DFT results

Task: estimate the PBE result for Ru (ruthenium) (at 4 GPa).
Answer: density of states N(E) averaged over approximately E_F ± 0.2 eV 0.794 states/eV per atom and ⟨v_F⟩ 6.815 10⁵ m/s

Q: What does PBE give for trigonal RuCoNiSi6 [P3m1, #156] (+1.5% biaxial strain in the (0001) plane)?
A: The density of states N(E) averaged over approximately E_F ± 0.2 eV is 0.336 states/eV per atom.

Task: estimate the PW91 result for TmYAg2 [Fm-3m] (+1.5% biaxial strain in the (111) plane).
Answer: density of states N(E) averaged over approximately E_F ± 0.2 eV 3.539 states/eV per atom, ⟨v_F⟩ 1.062 10⁵ m/s, spin polarization near E_F -81.20 % and maximum spin magnetic moment on a single atom 1.276 Bohr magnetons

Q: What does LDA give for hexagonal AuSe (gold monoselenide) [P63/mmc, #194]?
A: The density of states N(E) averaged over approximately E_F ± 0.2 eV is 0.656 states/eV per atom.

Q: What does r²SCAN give for trigonal B3AlN2As2 [P3m1, #156]?
A: The density of states N(E) averaged over approximately E_F ± 0.2 eV is 0.026 states/eV per atom.

Q: What does PW91 give for Hf3Zr3C2N2 [Pm] (+1.6% biaxial strain in the (010) plane)?
A: The density of states N(E) averaged over approximately E_F ± 0.2 eV is 0.601 states/eV per atom.

Q: What does PBE give for triclinic KHg [P-1, #2] (+3% biaxial strain in the (001) plane, other dimensions held)?
A: The density of states N(E) averaged over approximately E_F ± 0.2 eV is 0.471 states/eV per atom.

Q: What does SCAN give for hexagonal HfRhGe [P-62m, #189] (at 4 GPa)?
A: The density of states N(E) averaged over approximately E_F ± 0.2 eV is 0.568 states/eV per atom.

Q: What does PBE give for orthorhombic TaMo6 [Fmmm, #69] (+3% uniaxial strain along [010], other dimensions held)?
A: The density of states N(E) averaged over approximately E_F ± 0.2 eV is 0.562 states/eV per atom and the axial stress under uniaxial loading (tensile positive) is 10.55 GPa.

Task: estimate the WC result for rhombohedral CuCdC2O6 [R-3, #148].
Answer: density of states N(E) averaged over approximately E_F ± 0.2 eV 0.470 states/eV per atom, spin polarization near E_F -99.21 % and maximum spin magnetic moment on a single atom 0.568 Bohr magnetons

Q: What does LDA give for cubic perovskite PbMoO3 [Pm-3m, #221]?
A: The density of states N(E) averaged over approximately E_F ± 0.2 eV is 0.403 states/eV per atom.

Q: What does r²SCAN give for a freestanding sheet of ZrCl (zirconium monochloride)?
A: The density of states N(E) averaged over approximately E_F ± 0.2 eV is 0.192 states/eV per atom.

Task: estimate the PW91 result for tetragonal CuS (copper(II) sulfide) [P42/mmc, #131] (-3% uniaxial strain along [110]).
Answer: density of states N(E) averaged over approximately E_F ± 0.2 eV 0.390 states/eV per atom and ⟨v_F⟩ 6.223 10⁵ m/s

Task: estimate the rev-vdW-DF2 result for rhombohedral CdCTe2 [R3m, #160].
Answer: density of states N(E) averaged over approximately E_F ± 0.2 eV 0.477 states/eV per atom and ⟨v_F⟩ 4.682 10⁵ m/s

Q: What does PBEsol give for tetragonal ordered Si2.5Ge1.5C [I-4m2, #119]?
A: The density of states N(E) averaged over approximately E_F ± 0.2 eV is 0.136 states/eV per atom.

Task: estimate the PBE result for RhAl [P3m1].
Answer: density of states N(E) averaged over approximately E_F ± 0.2 eV 0.611 states/eV per atom

Task: estimate the PBE+D3(BJ) result for rhombohedral AuIn [R-3m, #166].
Answer: density of states N(E) averaged over approximately E_F ± 0.2 eV 0.350 states/eV per atom

Task: estimate the vdW-DF-cx result for L21 TiCo2Sn (remark: doubtful).
Answer: density of states N(E) averaged over approximately E_F ± 0.2 eV 0.625 states/eV per atom and spin polarization near E_F 5.13 %

Task: estimate the r²SCAN result for Hf3Zr2C5 [C2/m].
Answer: density of states N(E) averaged over approximately E_F ± 0.2 eV 0.124 states/eV per atom

Task: estimate the BLYP result for HfTiSi2 [P21/m] (-1% uniaxial strain along [010]).
Answer: density of states N(E) averaged over approximately E_F ± 0.2 eV 0.276 states/eV per atom

Q: What does LAK give for tetragonal MoMnAl [I4mm, #107]?
A: The density of states N(E) averaged over approximately E_F ± 0.2 eV is 0.475 states/eV per atom and the ⟨v_F⟩ is 3.469 10⁵ m/s.

Task: estimate the r²SCAN result for CoH [Fm-3m].
Answer: density of states N(E) averaged over approximately E_F ± 0.2 eV 0.436 states/eV per atom, ⟨v_F⟩ 4.073 10⁵ m/s, spin polarization near E_F -58.81 % and maximum spin magnetic moment on a single atom 1.478 Bohr magnetons
Experimentally, it has an ordered moment of 1.3 μB (powder, for Co).

Task: estimate the LDA result for a freestanding sheet of NbSnS2Se2.
Answer: density of states N(E) averaged over approximately E_F ± 0.2 eV 0.457 states/eV per atom

Q: What does revTPSS give for rhombohedral BiFeO3 (bismuth ferrite) [R3c, #161] (-1% biaxial strain in the (0001) plane) (remark: not the ground state)?
A: The density of states N(E) averaged over approximately E_F ± 0.2 eV is 0.542 states/eV per atom, the spin polarization near E_F is -59.75 % and the maximum spin magnetic moment on a single atom is 2.898 Bohr magnetons.
Experiment gives unstrained BiFeO3 (perovskite, R3c) an ordered moment of 3.7 μB (for Fe, neutron diffraction).

Task: estimate the PBE result for rhombohedral PbSiSb2 [R3m, #160].
Answer: density of states N(E) averaged over approximately E_F ± 0.2 eV 0.412 states/eV per atom and ⟨v_F⟩ 6.369 10⁵ m/s

Task: estimate the PW91 result for tetragonal RuCuAl4 [I422, #97].
Answer: density of states N(E) averaged over approximately E_F ± 0.2 eV 0.512 states/eV per atom

Task: estimate the PBEsol result for hexagonal Sn (tin) [P63/mmc, #194] (+1.6% biaxial strain in the (11-20) plane).
Answer: density of states N(E) averaged over approximately E_F ± 0.2 eV 0.060 states/eV per atom, E_strain 4.509 meV atom⁻¹ and mean in-plane stress (negative in compression) 1.232 GPa

Task: estimate the PBE result for trigonal Co2Pd [P-3m1, #164] (+1.5% uniaxial strain along [0001], other dimensions held).
Answer: density of states N(E) averaged over approximately E_F ± 0.2 eV 0.908 states/eV per atom, ⟨v_F⟩ 3.611 10⁵ m/s, spin polarization near E_F -61.79 %, maximum spin magnetic moment on a single atom 1.810 Bohr magnetons, E_strain 2.781 meV atom⁻¹ and axial stress under uniaxial loading (tensile positive) 4.881 GPa

Q: What does PBE give for CuPt-ordered In2AsSb [R3m] (remark: doubtful)?
A: The density of states N(E) averaged over approximately E_F ± 0.2 eV is 0.045 states/eV per atom.

Q: What does WC give for monoclinic PdNiSi2 [P21/m, #11] (+2% biaxial strain in the (001) plane)?
A: The density of states N(E) averaged over approximately E_F ± 0.2 eV is 0.307 states/eV per atom.

Q: What does PBE give for rhombohedral CuAuO2 [R-3m, #166]?
A: The density of states N(E) averaged over approximately E_F ± 0.2 eV is 0.502 states/eV per atom and the ⟨v_F⟩ is 3.227 10⁵ m/s.

Task: estimate the PBEsol result for hexagonal BaAs2 [P6/mmm, #191].
Answer: density of states N(E) averaged over approximately E_F ± 0.2 eV 0.477 states/eV per atom